DFT-PBE predicts that neutral H in an interstitial position (H_i) in wurtzite AlN (N-rich limit, 36-atom supercell) has a defect formation energy of 2.84 eV.

HSE06@PBE predicts that ordered Si0.5Ge0.5 in C2/c has a theoretical smallest direct gap of 1.210 eV.

r2SCAN+D3(BJ) predicts that a free-standing 2D crystal of BiSbSeTe2 in R3m (3-layer stack) (remark: doubtful) has an ionization potential of 4.79 eV.

PW91 gives a (110) slab of RuAl (ca. 8 Å thick, outermost aluminum exchanged for titanium) a density of states within about 0.2 eV of the Fermi level of 0.801 states/eV per atom.

DFT-PBEsol predicts that neutral H in an interstitial position (H_i) in PtRh in R-3m (32-atom supercell) has a largest shift of a host atom of 0.062 Å.

DFT (LDA) gives the (11-20) surface of NiCuIn in P3m1 (8.7 Å film) a theoretical band gap of 0.00 eV.

DFT (LDA) gives a (101) slab of AgO (ca. 8 Å thick, outermost oxygen exchanged for selenium) a density of states within about 0.2 eV of the Fermi level of 0.368 states/eV per atom.

PW91 gives Zn2GeSiN4 in Pc an energy of formation of -0.49 eV per atom.

PBE+D3(BJ) gives a sheet of Re3Se4Cl in P-1 (2 layers) a theoretical band gap of 1.11 eV. In the lab, bulk Re3Se4Cl (P-1) shows an optical gap of 1.48 eV (photoluminescence).

SevenNet-0 (machine-learned potential) gives Ni2CoRh3 in R32 an energy of formation of 0.07 eV per atom.

RPBE gives the (110) surface plane of monoclinic CoGe in C2/m (3.6 Å thick film) (remark: doubtful) a work function of 4.42 eV.

DFT-PBE predicts that the (010) surface of Pt2GeSi in Pmc21 (18.3 Å film) has a work function of 4.59 eV.

DFT (r2SCAN) predicts that a Ni substitutional on In (NiIn) in AlInZnO4 in Imma (1 of 4 replaced) has a net spin moment of the cell of 1 μB and a largest spin moment on one atom of 0.838 μB.

Stillinger-Weber (force field) gives ordered Cd0.75Hg0.25S in P-43m an elastic Debye temperature of 291.7 K.

HSE03 gives a sheet of Sb2Se3 in Pnma (2 layers) a theoretical smallest direct gap of 1.201 eV. When bulk Sb2Se3 (orthorhombic, Pnma) is measured, the smallest direct gap is 1.17 eV (298 K).

SCAN predicts that a free-standing 2D crystal of As2Se3 in C2/m (4-layer stack) has an electron affinity of 4.52 eV.

DFT-PBEsol gives the (11-20) surface of WC-type NbN in P-6m2 (5.9 Å film) a surface energy of 3.17 J/m².

WC predicts that AgNaCl2 in Pmmn (remark: doubtful: it includes the strain energy of another functional's geometry) has an energy of formation of -1.12 eV per atom.

DFT-PBEsol gives a Cl substitutional on S (ClS) (5-fold site) in a sheet of ordered Sb2S1.5Te1.5 (1 of 6 replaced) (remark: doubtful) a work function of 4.18 eV.

PBE+D3(BJ) predicts that a free-standing 2D crystal of Zn2PBr in R3m (layer number N = 1) (remark: doubtful) has an ionization potential of 4.08 eV.

PBE0@PBE predicts that Nb2LiNaO6 in R3 has a theoretical band gap of 6.69 eV.

DFT-PBEsol gives the (010) surface plane of ordered Sn0.125Si0.875 in Cmm2 (H-terminated 14.3 Å slab) an ionization potential of 4.30 eV.

DFT (r2SCAN) gives HfO2 in P42/nmc a volume of 11.1 Å³ per atom. In experiments on HfO2 (P21/c), the volume is 11.53 Å³/atom (diffraction).

DFT-PBEsol gives the (100) surface plane of Ga4Sr in I4/mmm (8.8 Å thick film) a mean distance to the nearest neighbour of 2.755 Å, a distance between the film's outermost nuclei of 6.975 Å and a shortest distance between two atoms of 2.573 Å.

MACE-MPA-0+D3(BJ) (machine-learned potential) gives Na3As-type Li3P an energy of formation of -0.76 eV per atom.

DFT-PBE gives the (001) surface plane of fcc Ru (7.5 Å thick film) a work function of 4.91 eV. Experimentally, Ru (P63/mmc) has a work function of 5.52 eV ((001) face, macroscopic work function).

DFT-PBEsol gives a neutral Al-on-Ga antisite in GaAl2 in C2/c (36-atom cell) a mean outward shift of the defect site's first shell of neighbours of -0.010 Å and a largest shift of a host atom of 0.021 Å.

DFT (r2SCAN) gives ordered Ga0.5Al0.5P in P-4m2 an elastic constant C44 of 69.21 GPa, a Poisson's ratio (Hill average) of 0.246, a longitudinal speed of sound in a polycrystal of 7.078 km/s, a transverse speed of sound in a polycrystal of 4.105 km/s and an elastic Debye temperature of 496.3 K.

rev-vdW-DF2 gives a neutral Se antisite on the Te site (SeTe) (site 2 of 2) in Sb4SSe3Te2 in P1 (30-atom simulation cell, with respect to the elemental phases) a defect formation energy of -0.18 eV.

DFT (r2SCAN) predicts that ordered Hg0.4Zn0.6S in Cm has a lattice constant a of 6.808 Å, a lattice constant b of 3.931 Å and a lattice constant c of 16.58 Å.

DFT-PBE predicts that Zn2Mg2Si4P3N5 in P1 has a hole mass (harmonic mean over directions) of 1.871 m_e and an energy of mixing from MgZnSi2N4 and MgZnSi2P4 in the P21 structure of 87.98 meV/atom.

SevenNet-l3i5+D3(BJ) (machine-learned potential) gives Bi2Se3 in C2/m an elastic constant C44 of 18.39 GPa.